Computed values

CaAg2GaS4 (I-42m), (100) facet, t_film = 13.6 Å by MACE-MPA-0 (machine-learned potential) -> γ_surf 0.23 J m⁻²
MgZnS2 (Pnma), (001) facet, t_film = 20.6 Å by PBEsol+D3(BJ) -> electron affinity χ 3.64 eV
TeSO4 (Cc), N on the O site (site 2 of 4), 1 out of 16 by HSE06 -> lattice parameter along the a axis 7.840 Å, length of lattice vector b 12.57 Å, c 4.481 Å, mean separation between the doped site and its nearest neighbour (NN) 1.542 Å, volumetric strain based on volume per atom 2.233 %
RbCdInCl6 (P312), neutral Cl interstitial, vs. pure elements, 27 atoms/cell by r2SCAN -> formation energy 0.74 eV
TiRhZn (P-3m1), (11-20) facet, t_film = 6.5 Å by r2SCAN -> density of electronic states g(E) within roughly 0.2 eV on either side of the Fermi level 0.683 states/eV per atom
BaSrRhGe (R3m), Ca on the Sr site, 1 out of 7 by PET-OMat-S (machine-learned potential) -> ΔE_sub -0.05 eV
Zr3InCN (P-3m1), neutral N vacancy, periodic cell with 36 atoms by HSE06 -> density of electronic states g(E) within roughly 0.4 eV on either side of the Fermi level 0.301 states/eV per atom
CaTl2PbBr6 (R3) by r2SCAN -> c44 8.37 GPa, polycrystalline Poisson's ratio ν (Hill average) 0.373, vL (polycrystal) 2.393 km/s, polycrystalline shear wave velocity 1.077 km/s, Debye temperature from elastic wave velocities 108.5 K
In3Al2N5 (Imm2), neutral In vacancy (site 2 of 2), periodic cell with 30 atoms by r2SCAN -> calculated maximum bandgap in the neighbourhood of the Fermi energy 0.424 eV, calculated HOMO-LUMO energy gap ΔEHL 0.424 eV [experiment: Al0.40In0.60N (alloy, P63mc): optical gap 2.3 eV (film, 298 K, apparent gap, high residual carrier concentration, optical transmittance)]
alpha-AlF3, Cl on the F site, 1 out of 24 by LDA (remark: doubtful: it includes the strain energy of another functional's geometry) -> ΔE_sub 3.99 eV
Rh3GeBi2 (Cm), Cd on the Bi site, 1 out of 12 by r2SCAN -> ΔE_sub 0.38 eV
FeCo7Ni2 (P3m1) by AM05 -> density of electronic states g(E) within roughly 0.4 eV on either side of the Fermi level 1.059 states/eV per atom, spin polarization near the Fermi level -43.76 %, largest single-site spin moment (m_max) 2.244 μB
YTaIr2Sb2 (Pmn2_1) by r2SCAN -> conduction-band effective mass 0.71 m₀
Ag5Cu (Amm2) by HSE06 -> volume per atom 16.9 A^3/atom
ZnBr2, neutral antisite Zn on the Br sublattice in a sheet, periodic cell with 36 atoms by r2SCAN (remark: doubtful) -> electron affinity χ 4.39 eV
ZrTiPdIn (P4mm), (110) surface, 10.6 Å film by HSEsol -> calculated energy gap 0.00 eV
TaCu2 (P6/mmm) by r2SCAN -> volume per atom 13.5 A^3/atom
NiC2N2S2 (C2/m), Fe on the Ni site, 1 out of 4 by r²SCAN+rVV10 -> lattice parameter along the a axis 10.38 Å, length of lattice vector b 3.594 Å, c 6.052 Å, average of the 2 shortest interatomic distances from the doping site 1.865 Å, volumetric strain based on volume per atom -0.570 %
InAlBP3 (P3m1), (11-20) facet, t_film = 7.4 Å by HSE06 -> ionization energy 5.69 eV
MnP-type PtSi, Zr on the Pt site, 1 out of 16 by HSE06 -> ΔE_sub 1.09 eV
LaY3O6 (Cm) by HSE06 -> bulk elastic modulus 118 GPa
MgLa2Pd2 (P4/mbm) by SCAN+rVV10 -> density of electronic states g(E) within roughly 0.4 eV on either side of the Fermi level 0.662 states/eV per atom
Cu2ZnGeTe4 (I-4), Co substituting for Cu (site 2 of 2), 1 in 10 by r2SCAN -> lattice parameter along the a axis 6.025 Å, c 12.04 Å, average of the 4 shortest interatomic distances from the doping site 2.568 Å, volumetric strain based on volume per atom 0.466 %
WO3 (P4/nmm) by HSE06 -> enthalpy of formation -2.12 eV/atom [experiment: WO3 (P21/c): formation enthalpy -842.9 kJ/mol, or -2.184 eV/atom]